{"formula": "InPS4", "sg": "Pc", "xc": "r2SCAN+rVV10", "volume [A^3/atom]": 24, "experimental value": "InPS4 (I-4): volume = 23.87 Å³/atom (diffraction)"}
{"formula": "Hg₃(SCN)₂", "sg": "#12", "xc": "r2SCAN+D4", "volume [A^3/atom]": 22}
{"formula": "BC₆N", "sg": "#17", "xc": "r2SCAN+D4", "volume [A^3/atom]": 6}
{"formula": "RbBr₅", "sg": "#194", "xc": "r2SCAN+rVV10", "volume [A^3/atom]": 37}
{"formula": "SrAlSi₂", "sg": "#164", "xc": "r²SCAN", "volume [A^3/atom]": 23}
{"formula": "AgP₂", "sg": "#14", "xc": "r²SCAN", "volume [A^3/atom]": 20, "experimental value": "volume = 18.76 Å³/atom (diffraction)"}
{"formula": "Sr₄CdGe₃", "sg": "#25", "xc": "r²SCAN", "volume [A^3/atom]": 31}
{"formula": "NaSnP", "sg": "#160", "xc": "r2SCAN+rVV10", "volume [A^3/atom]": 25}
{"formula": "Y₄CuS₃", "sg": "#139", "xc": "r²SCAN", "volume [A^3/atom]": 22}
{"formula": "Ac₂BiTe", "sg": "#166", "xc": "r²SCAN", "volume [A^3/atom]": 39}
{"formula": "Li₂HgSnTe₄", "sg": "#82", "xc": "r2SCAN+rVV10", "volume [A^3/atom]": 33}
{"formula": "(HF)₃(NF₃)", "sg": "#146", "xc": "r2SCAN+rVV10", "volume [A^3/atom]": 11}
{"formula": "BeV₂O₆", "sg": "#5", "xc": "r²SCAN", "volume [A^3/atom]": 14}
{"formula": "Bi₂TeI", "sg": "#166", "xc": "r2SCAN+rVV10", "volume [A^3/atom]": 38}
{"formula": "Rb₂UZrO₆", "sg": "#99", "xc": "r²SCAN", "volume [A^3/atom]": 15}
{"formula": "U₃Fe₃Sb₄", "sg": "#220", "xc": "GGA-PBEsol", "volume [A^3/atom]": 19}
{"formula": "BaO", "sg": "#216", "xc": "HSE", "volume [A^3/atom]": 26}
{"formula": "NaRh₂P₂", "sg": "#139", "xc": "r²SCAN", "volume [A^3/atom]": 15}
{"formula": "TlThNS", "sg": "#164", "xc": "HSE", "volume [A^3/atom]": 24}
{"formula": "AcBrF₂", "sg": "#166", "xc": "r2SCAN+rVV10", "volume [A^3/atom]": 22}
{"formula": "InSnSBr", "sg": "#31", "xc": "r2SCAN+rVV10", "volume [A^3/atom]": 28}
{"formula": "IO₂F", "sg": "#19", "xc": "r2SCAN+D4", "volume [A^3/atom]": 15}
{"formula": "BaPt₂P₂", "sg": "#139", "xc": "GGA-PBEsol", "volume [A^3/atom]": 20}
{"formula": "SrPd2Be2", "sg": "I4/mmm", "xc": "GGA-PBEsol", "volume [A^3/atom]": 17}